MnP-type PtGe (Pnma), (010) surface, 3.7 Å film | PET-OMat-S (machine-learned potential) | γ_surf: 0.6 J/m2
CrNbO4 (chromium niobate) (I-4m2), (100) face, 5.8 Å slab | DFT-HSE06 | largest local spin magnetic moment μ_spin: 2.851 μ_B
Pt2GeSi (Pmn2_1) | PET-OMat-S (machine-learned potential) (remark: without LO-TO splitting) | highest optical phonon frequency at Γ: 384 1/cm
KNi2S2 (I4/mmm), (101) surface, 7.3 Å film | DFT-r2SCAN (remark: doubtful) | workfunction: 4.2 eV
Ga2PAs (P3m1), (11-20) surface, 3.9 Å film | PBE0@PBE | calculated lowest direct bandgap: 3.299 eV; vs experiment: GaP0.5As0.5 (alloy, F-43m): smallest direct gap = 2.04 eV (polycrystal, 1e+17 carriers per cm³, 300 K, electroreflectance)
InCsI2 (P-3m1), (10-10) face, 13.4 Å slab | DFT-PBEsol | ionization potential (IP): 5.2 eV
Hg3CdZn2S3Te3 (Cm) | PET-OMat-S (machine-learned potential) | compression modulus: 43 GPa
AlGaP2 (R3m), neutral gallium self-interstitial (Ga(i)), 28-atom supercell, referenced to the pure elements | DFT-r2SCAN (remark: doubtful: it includes the strain energy of another functional's geometry) | defect formation energy: 3.9 eV
Sr2HfTiO6 (I4/m), Ni substituting for Ti, 1 in 4 | DFT-PBEsol | lattice parameter along the a axis: 5.577 Å | cell parameter along the c axis: 7.989 Å | ⟨d_NN⟩ (dopant site, 6-fold coordination): 1.902 Å | lattice volume change on a per-atom basis: -1.484 %
Ti2BC (P21/m), (100) surface, 8.7 Å film | r2SCAN+rVV10 | workfunction: 3.2 eV
Pd2SrAs2 (I4/mmm), lanthanum at the strontium position (La(Sr)), sublattice concentration 1/5 | DFT-r2SCAN | lattice parameter along the a axis: 4.382 Å | cell parameter along the c axis: 10.34 Å | ⟨d_NN⟩ (dopant site, 16-fold coordination): 3.354 Å | lattice volume change on a per-atom basis: -0.321 %
Ge2SbGaTe5 (P3m1), In substituting for Ge (site 1 of 2), 12.5% In | rev-vdW-DF2 | lattice parameter along the a axis: 4.206 Å | cell parameter along the c axis: 16.84 Å | ⟨d_NN⟩ (dopant site, 6-fold coordination): 3.029 Å | lattice volume change on a per-atom basis: 0.932 %
W4SSe7 (Cm), sheet, layer count 1 | r2SCAN+D3(BJ) (remark: doubtful) | electron affinity (EA): 3.6 eV
γ-magnesium orthosilicate, neutral vacancy on the magnesium sublattice (V(Mg)), 28-atom simulation cell | DFT-PBE | total spin magnetic moment of the cell: 2 μ_B | largest local spin magnetic moment μ_spin: 0.239 μ_B
Mo2WSi6 (Immm), (001) face, 4.8 Å slab | DFT-PBEsol | calculated energy gap: 0.0 eV
RhIrO4 (Cmmm) | DFT-r2SCAN | mean density of states in a window of roughly ±0.2 eV centred on E_F: 0.530 states/eV per atom
Cu2Mg (Fd-3m), neutral copper-on-magnesium antisite defect (Cu(Mg)), 24-atom cell, Mg-rich growth conditions | DFT-PBE | defect formation energy: 1.0 eV
NiFe (R-3m), (10-10) surface, 5.7 Å film | DFT (LDA) | mean density of states in a window of roughly ±0.2 eV centred on E_F: 1.161 states/eV per atom | electron spin polarization in an energy window around E_F: -70.12 % | largest local spin magnetic moment μ_spin: 2.950 μ_B
Ga2SrH2 (P-3m1), (11-20) face, 4.4 Å slab | DFT-PBE | calculated energy gap: 0.3 eV
B2NP (P3m1), germanium at the phosphorus position (Ge(P)), Ge doping level: 11.1% | mBJ | calculated widest DOS gap near the Fermi level E_F: 0.475 eV | calculated energy of the lowest unoccupied state relative to the highest occupied state: 0.000 eV
SnHfLaNaO6 (I-4) | DFT-PBEsol | frequency of the highest optical mode at Γ in the computed cell: 794.8 1/cm
Al (aluminum) (R-3m), (10-11) face, 5.8 Å slab | DFT-PBEsol | γ_surf: 0.8 J/m2; vs experiment: Al (Fm-3m): mean surface energy = 1.08 J/m² (polycrystal)
Zn5S2Te3 (Cm), neutral hydrogen interstitial (H(i)), 30-atom supercell, referenced to the pure elements | DFT-PBEsol | defect formation energy: 1.4 eV
MoSiC2 (P6_3mc), neutral carbon self-interstitial (C(i)), 32-atom simulation cell | DFT (LDA) | mean density of states in a window of roughly ±0.4 eV centred on E_F: 0.463 states/eV per atom
TaSiC2 (P63mc) | DFT-PBE | ΔE_f: 0.1 eV per atom
Sb4S3Se3 (P2/m), sheet, 2L | DFT (LDA) | electron affinity (EA): 5.1 eV
Nb4TaTiN6 (P3m1), carbon at the nitrogen position (C(N)) (site 1 of 6), C doping level: 5.56% | DFT-r2SCAN | lattice parameter along the a axis: 2.950 Å | cell parameter along the c axis: 17.07 Å | ⟨d_NN⟩ (dopant site, 6-fold coordination): 2.196 Å | lattice volume change on a per-atom basis: 0.396 %
HfV2TiO8 (Pm) | DFT-PBE (remark: doubtful: it includes the strain energy of another functional's geometry) | ΔE_f: -2.8 eV per atom
Rh (metallic rhodium) (Fm-3m), (111) face, 6.6 Å slab | DFT-PBEsol | mean density of states in a window of roughly ±0.2 eV centred on E_F: 1.740 states/eV per atom
BiSbTe3 (P2/m) | PET-OMat-S+D3(BJ) (machine-learned potential) | volume per atom: 33 Å³ per atom
MoW2Si6 (C222), vanadium at the molybdenum position, sublattice concentration 1/4 | DFT-PBEsol | ΔE_sub: -0.3 eV
matlockite-type bismuthyl iodide, sheet, 2L | HSEsol | calculated energy gap: 2.2 eV; vs experiment: bulk BiOI (tetragonal, P4/nmm): band gap = 1.9 eV (powder, UV-vis diffuse reflectance)